## rock-salt CsBr (Fm-3m, no. 225), at p = 3 GPa
PBE0 results
calculated lowest direct band-gap energy E_dir: 6.599 eV
expt.: CsBr (Pm-3m) at ambient pressure: band gap = 7.3 eV

## ordered Hf0.5Zr0.5O2 (Pmmn, no. 59)
HSE06@PBE results
calculated lowest direct band-gap energy E_dir: 6.231 eV

## rutile TiO2 (P42/mnm)
LAK results
calculated lowest direct band-gap energy E_dir: 2.340 eV
expt.: smallest direct gap = 3.2 eV (rutile)

## wolframite-type WMgO4, +0.8% biaxial strain parallel to (100)
DFT-r2SCAN results
calculated lowest direct band-gap energy E_dir: 3.660 eV
expt.: WMgO4 (P2/c): optical gap = 4.17 eV (at an unstated temperature, by ultraviolet–visible spectroscopy, on a sample made by solid-state reaction)

## InGaN2 (P3m1)
GW (G0W0 from PBE) results
calculated lowest direct band-gap energy E_dir: 0.979 eV
expt.: In0.5Ga0.5N (alloy, wurtzite, P63mc): band gap = 1.75 eV (film, 295 K, optical absorption)

## AlBN2 (P3m1, no. 156), shear strain of +2.25% between the [1-100] and [11-20] directions
DFT-PBEsol results
calculated lowest direct band-gap energy E_dir: 4.886 eV

## ordered WSe1.5Te0.5, sheet, uniaxially strained in-plane by +1.5%, normal to a shortest lattice vector
HSE06@PBE results
calculated lowest direct band-gap energy E_dir: 2.004 eV

## Sb2Se2Te, sheet, biaxial in-plane strain ε = +3%
DFT-r2SCAN results
calculated lowest direct band-gap energy E_dir: 1.121 eV

## PbHfBa2O6 (P4/mmm, no. 123), in the unit cell of Ba2TiPbO6
DFT-r2SCAN results
calculated lowest direct band-gap energy E_dir: 1.811 eV

## ZnPbSe2 (P3m1, no. 156)
GLLB-SC results
calculated lowest direct band-gap energy E_dir: 2.146 eV

## Al3BP2As2 (Pmm2, no. 25)
DFT-HSE06 results
calculated lowest direct band-gap energy E_dir: 1.413 eV

## NaBiSe2 (R-3m)
HSE06@PBE results
calculated lowest direct band-gap energy E_dir: 1.798 eV